Simulation summary

crystal, symmetry, case, method, remark, result, measured
Sn2In2Ag, No. 42, -, LDA, -, density of states within about 0.4 eV of the Fermi level 0.442 states/eV per atom, -
antiperovskite Mg3NBi, -, -, mBJ, -, calculated band gap 1.33 eV, -
TiSnS4, I-4, -, PET-OMat-S (machine-learned potential), -, elastic constant C44 9.74 GPa; Poisson's ratio (Hill average) 0.238; longitudinal speed of sound in a polycrystal 2.595 km/s; transverse speed of sound in a polycrystal 1.522 km/s; elastic Debye temperature 163.9 K, -
Mn3Fe5, R32, -, PBEsol, doubtful: the cell isn't fully relaxed, bulk modulus 241 GPa, -
BiNd2O2, No. 139, -, SevenNet-0 (machine-learned potential), without LO-TO splitting, highest zone-center phonon frequency 384 cm-1, -
La2Pd2SnAs, P-6m2, at 2 GPa, HSE06, -, calculated band gap 0.00 eV, -
Sr2CAs2ClBr, No. 8, -, OFR2, -, volume 28.7 Å³/atom, -
K3As, No. 194, -, PET-OMAD-S (machine-learned potential), -, elastic constant C44 5.09 GPa; Poisson's ratio (Hill average) 0.289; longitudinal speed of sound in a polycrystal 3.179 km/s; transverse speed of sound in a polycrystal 1.730 km/s; elastic Debye temperature 173.3 K, -
ZrBi2BaO6, No. 148, at a pressure of 3 GPa, PBEsol, -, calculated smallest direct gap 2.572 eV, -
Ga4B2As3Sb3, P3m1, -, MACE-MPA-0 (machine-learned potential), -, volume 23.1 Å³/atom, -
AlGa3N3As, No. 8, -, PBEsol, -, volume 13.5 Å³/atom, -
In2AlGaSe6, P1, -, vdW-DF2, -, formation energy -0.70 eV/atom, -
SnZnCu2Se2Te2, No. 42, -, PBEsol+D3(BJ), -, density of states within about 0.2 eV of the Fermi level 0.119 states/eV per atom, -
InTl3K2Br6, No. 5, -, PET-OMat-S (machine-learned potential), -, formation energy -1.26 eV/atom, -
Sc2SSe2, No. 166, -, LDA, -, volume 21.3 Å³/atom, -
ordered ZnSnP1.5As0.5, No. 5, -, PET-MAD-S 1.6 (machine-learned potential), -, formation energy -0.28 eV/atom, -
Ca3SSe2, No. 164, -, LDA, -, hole mass (harmonic mean over directions) 0.412 m_e, -
NiCoHfSi2, No. 119, -, PBEsol, -, formation energy -0.81 eV/atom, -
AlLi3, No. 225, -, MACE-MPA-0 (machine-learned potential), -, volume 16.4 Å³/atom, -
PbCsBr3, No. 140, ε_biax = +0.8% in the (110) plane, PBEsol, without LO-TO splitting, highest zone-center phonon frequency 153 cm-1, -
AlKCs2Cl6, No. 225, -, rev-vdW-DF2, -, calculated band gap 4.52 eV, -
KCaI2Br, P1, +3% biaxial strain in the (001) plane, PBEsol, -, volume 41.8 Å³/atom, -
Sc2BaS2Se2, No. 66, -, PBEsol, -, lowest optical phonon at the zone centre (negative if imaginary) -37.03 cm⁻¹; mean electronic relative permittivity 5.700; long-wavelength refractive index (mean over directions) 2.387, -
TiMgO3, No. 12, -, PBEsol, -, formation energy -2.96 eV/atom, "TiMgO3 (R-3): formation enthalpy = -1570 kJ/mol (298 K, Kubaschewski's thermochemical tables)"